{"compound": "cubic BAs", "system": "+1.2% biaxial strain in the (111) plane", "method": "DFT-PBEsol", "volume [Å³/atom]": 13.9, "expt.": "unstrained BAs (F-43m): volume = 13.63 Å³/atom (diffraction)"}
{"compound": "B2 BeRh", "method": "LAK", "density of states within about 0.4 eV of the Fermi level [states/eV per atom]": 0.566}